Calculated properties

Within PBE+D3(BJ), monoclinic InSe [C2/m] is found to have a shortest interatomic distance involving In of 2.688 Å.
Within rVV10, Ga₂B₂N₃As [Pmm2] (at 3 GPa) is found to have a calculated lowest direct bandgap of 0.670 eV.
ordered Ge₀.₂₅Si₀.₇₅ [P3m1] (+3% (0001) biaxial strain, out-of-plane dimension fixed) was studied in GFN1-xTB (tight binding) (remark: without LO-TO splitting), where its highest phonon wavenumber at q = 0 (without LO–TO splitting) equals 383 cm-1. In the lab, Ge0.25Si0.75 (diamond-type random alloy, Fd-3m) shows a highest zone-centre phonon of 502 cm⁻¹ (film, 300 K, Raman scattering).
Mg₃Y₂As₄ [P4̄3m] (-0.75% (001) biaxial strain) was studied in HSE06@PBE, where its calculated band-gap energy equals 1.94 eV.
ZrMoCN [P3m1] was studied in PBE (remark: doubtful: it includes the strain energy of another functional's geometry), where its heat of formation equals -0.68 eV/atom.
spinel magnesium indium oxide [Fd3̄m] was studied in PW91, where its average volume per atom equals 13.2 Å3/atom.
RuNiSi₂ [Pmn2₁] was studied in PET-OMat-S (machine-learned potential), where its average volume per atom equals 13.0 Å3/atom.
Fe3NiB2 [Fmm2] (-2% uniaxial strain along [001]) was studied in PBEsol, where its maximum first-shell Fe–neighbour separation r_max equals 2.669 Å and its average lateral strain equals 0.653 %.
Within LDA, Sr₃ZrTi₂O₉ [P3̄m1] is found to have a heat of formation of -3.59 eV/atom.
Within rev-vdW-DF2, ordered W₀.₂₅Mo₀.₇₅O₂ [P6̄m2] (+2% [11̄00] uniaxial strain, lateral dimensions fixed) is found to have a harmonic mean of the directional hole effective masses of 0.555 m₀, an energy relative to the unstrained structure of 6.336 meV atom⁻¹ and a uniaxial tensile stress (negative in compression) of 9.136 GPa.
Within MACE-MPA-0 (machine-learned potential), LaAl₂GaO₆ [R3] is found to have a C44 of 62.32 GPa, a νH of 0.307, a polycrystalline longitudinal sound velocity of 7.187 km/s, an isotropic aggregate VS of 3.791 km/s and a Debye characteristic temperature from elastic data of 572.6 K.
Within r2SCAN, ordered Ta₀.₂₅Nb₀.₇₅As₀.₅P₀.₅ [Cm] (+2% (001) biaxial strain) is found to have an energy relative to the unstrained structure of 11.64 meV atom⁻¹ and a mean in-plane normal stress in the tension-positive convention of 5.617 GPa.
VWN2 [Pmn21] (+4.5% biaxial strain in the (001) plane, other dimensions held) was studied in r2SCAN, where its average nearest-neighbour interatomic distance equals 1.964 Å, its minimum first-shell distance around V equals 1.945 Å and its maximum first-shell V–neighbour separation r_max equals 2.093 Å.
Within PBE, ordered Hg₀.₅Zn₀.₅S₀.₇₅Se₀.₂₅ [P3m1] (-1.2% (112̄0) biaxial strain) is found to have a strain component in the direction normal to (112̄0) of 1.282 %.
ZrSiO₄ (zirconium orthosilicate) [F4̄3m] (-1% (110) biaxial strain) was studied in SevenNet-0 (machine-learned potential), where its average volume per atom equals 23.8 Å3/atom. As measured, unstrained ZrSiO4 (I41/amd) has a volume of 10.93 Å³/atom (diffraction).
Within rev-vdW-DF2, 3R-tantalum(IV) sulfide (at 0.5 GPa) is found to have a calculated band-gap energy of 0.00 eV.
Cd2Hg2S3Se [P3m1] was studied in PET-OMat-S (machine-learned potential) (remark: without LO-TO splitting), where its highest phonon wavenumber at q = 0 (without LO–TO splitting) equals 271 cm-1.
B2 AgMg [Pm3̄m] was studied in PBEsol+D3(BJ), where its density of states N(E) averaged over approximately EF ± 0.2 eV equals 0.276 states/eV per atom, its average band velocity magnitude at EF equals 12.98 10⁵ m/s, its arithmetic mean of the Voigt and Reuss shear moduli equals 36.58 GPa, its E_VRH equals 95.89 GPa, its C11 equals 103.8 GPa and its C12 equals 74.61 GPa. In experiments on AgMg (Pm-3m), the C11 is 85.35 GPa (beta', single crystal, 200 K) and the C12 is 56.4 GPa (at 300 K, by ultrasonic pulse-echo, on a single crystal).
Within SevenNet-l3i5 (machine-learned potential), ordered PbHf₀.₅Zr₀.₅O₃ [Fm3̄m] is found to have a heat of formation of -2.46 eV/atom.
Within r2SCANh, cubic BTO [Pm3̄m] is found to have a calculated lowest direct bandgap of 2.966 eV. Experimentally, it has a band gap of 3.41 eV (thermal gap from high-temperature equilibrium conductivity (above 600 C), conductivity minimum vs PO2).
Within HSE06@PBE, wurtzite silicon carbide (+1.12% shear, axes [0001] and [11̄00]) is found to have a calculated lowest direct bandgap of 5.075 eV. In experiments on unstrained SiC (3C, F-43m), the smallest direct gap is 5.8 eV (X5v-X1c critical point transition, assigned with band calculation, reflectivity).
Within PBE, Ti2TaPd3Ge3 [Amm2] is found to have a unit-cell edge length a of 3.776 Å, a b lattice parameter of 11.43 Å, a cell length c of 6.641 Å, a ρ of 9.433 g cm⁻³ and an average nearest-neighbour interatomic distance of 2.571 Å.
Within PBE, double perovskite Cs₂AgAsCl₆ [Fm3̄m] is found to have a ρ of 3.718 g cm⁻³, an average nearest-neighbour interatomic distance of 2.798 Å, a unit-cell edge length a of 10.57 Å and an average distance from the As site to its 6 nearest neighbors of 2.536 Å.
L10 NiZn was studied in PBEsol, where its average volume per atom equals 11.5 Å3/atom. In experiments on it, the volume is 12.19 Å³/atom (diffraction).